Computed values

Formula; Symmetry; Case; Functional; Remark; Result; expt.
TaWN; P3m1; -; LDA; -; "density of states within about 0.2 eV of the Fermi level 0.558 states/eV per atom; mean Fermi velocity 6.493 10⁵ m/s"; -
Ir; -; +1.5% biaxial strain in the (001) plane; PET-MAD-S 1.6 (machine-learned potential); -; volume 14.6 Å³ per atom; unstrained Ir (Fm-3m): volume 14.15 Å³/atom (diffraction)
tetragonal ordered Nb0.5Ta0.5W; P4/mmm; -; PBEsol; -; volume 16.5 Å³ per atom; -
γ-TiAl; P4/mmm; -; PBEsol; without LO-TO splitting; highest zone-center phonon 310 cm⁻¹; -
TaNb; P4/nmm; -; WC; -; "density of states within about 0.2 eV of the Fermi level 1.338 states/eV per atom; mean Fermi velocity 5.214 10⁵ m/s"; -
zincblende BeTe; -; at 4 GPa; LDA; -; "shear modulus (Hill average) 46.55 GPa; Young's modulus (Hill average) 117.0 GPa; elastic constant C11 124.4 GPa; elastic constant C12 57.99 GPa; elastic constant C44 58.37 GPa"; BeTe (F-43m): C11 89 GPa (film, Raman frequencies of folded acoustic phonons)
hexagonal LaAuGe; P63mc; +1.6% uniaxial strain along [0001], other dimensions held; r2SCAN; -; "mean distance to the nearest neighbour 2.813 Å; shortest distance from Ge to its first shell of neighbours 2.604 Å; longest distance from Ge to its first shell of neighbours 2.604 Å"; -
Nb; -; at 15 GPa; r2SCAN; -; "density of states within about 0.2 eV of the Fermi level 1.323 states/eV per atom; mean Fermi velocity 6.360 10⁵ m/s; Drude plasma energy (mean over directions) 10.03 eV; resistivity times mean free path, ρλ (mean over directions) 3.712 10⁻¹⁶ Ω m²"; Nb (Im-3m) at ambient pressure: plasma energy 7.91 eV (from infrared Drude fit, optical), product of resistivity and mean free path 3.72 10⁻¹⁶ Ω m² (the material constant of Mayadas et al.)
tetragonal NiSi3P4; I-42m; -4.5% biaxial strain in the (001) plane; PBEsol; without LO-TO splitting; highest zone-center phonon 532 cm⁻¹; -
rock-salt ScN; Fm-3m; at 1.5 GPa; PET-OMAD-S (machine-learned potential); -; "shear modulus (Hill average) 167.1 GPa; Young's modulus (Hill average) 391.1 GPa; elastic constant C11 421.7 GPa; elastic constant C12 85.48 GPa; elastic constant C44 166.4 GPa; Poisson's ratio (Hill average) 0.170"; -
trigonal CaGe2; P-3m1; -; PBEsol; without LO-TO splitting; highest zone-center phonon 228 cm⁻¹; -
rocksalt SrTe; Fm-3m; +2.4% biaxial strain in the (111) plane; GW (G0W0@PBE); -; computed band gap 2.75 eV; unstrained SrTe (Fm-3m): smallest direct gap 3.6 eV (optical spectroscopy)
body-centered tetragonal In; -; -; PBE; -; "elastic constant C13 33.59 GPa; elastic constant C33 39.54 GPa; elastic constant C44 9.70 GPa; Drude plasma energy (mean over directions) 10.02 eV; Drude plasma energy (in the basal plane) 10.11 eV; Drude plasma energy (along c) 9.842 eV"; C13 40.5 GPa (single crystal, 293 K), C33 45.15 GPa (bct, single crystal, 300 K), C44 6.51 GPa (tetragonal, single crystal, 300 K, adiabatic), plasma energy 10.9 eV (unrestricted Drude plus two-Lorentz fit)
zincblende SiC; -; +5.4% shear strain between [001] and [110]; GW (G0W0@PBE); -; computed band gap 1.86 eV; unstrained SiC (β (cubic, diamond-type), F-43m): band gap 2.2 eV
trigonal Al3P2N; P3m1; -; r2SCAN; -; hole mass (harmonic mean over directions) 0.391 m_e; -
CsCl-type YZn; -; +3% uniaxial strain along [001]; PBEsol; -; volume 22.0 Å³ per atom; unstrained YZn (Pm-3m): volume 22.56 Å³/atom (diffraction)
rocksalt PbSe; -; -1.5% biaxial strain in the (111) plane, other dimensions held; GFN1-xTB (tight binding); -; "energy relative to the unstrained cell 7.673 meV/atom; mean in-plane stress, positive in tension -3.256 GPa"; -
tetragonal Ti2VCN2; I4mm; -; PBE+rVV10L; -; density of states within about 0.2 eV of the Fermi level 0.459 states/eV per atom; -
L12 Zr3Al; -; -; PBEsol; -; volume 20.3 Å³ per atom; volume 21.18 Å³/atom (diffraction)
hexagonal InGaO3; P63/mmc; -; HSE06@PBE; -; computed band gap 3.13 eV; InGaO3 (β-Ga2O3 type, C2/m): band gap 3.3 eV (approximate)
hexagonal Lu; P63/mmc; +2% biaxial strain in the (0001) plane; PBE; -; "density of states within about 0.2 eV of the Fermi level 1.713 states/eV per atom; mean Fermi velocity 2.965 10⁵ m/s; energy relative to the unstrained cell 7.679 meV/atom; mean in-plane stress, positive in tension 2.111 GPa"; -
cubic InB3N4; P-43m; -; r2SCAN; without LO-TO splitting; highest zone-center phonon 1016 cm⁻¹; -
PtAl; Pnma; -; PBEsol; -; "density 12.18 g/cm³; mean distance to the nearest neighbour 2.533 Å; lattice constant a 5.414 Å; lattice constant b 4.109 Å; lattice constant c 5.442 Å; mean distance from the Al site to its 8 nearest neighbours 2.695 Å"; PtAl (P213): density 12.8 g/cm³ (X-ray)
cubic NaI; Fm-3m; at 1.5 GPa; PBE; -; hole mass (harmonic mean over directions) 0.742 m_e; -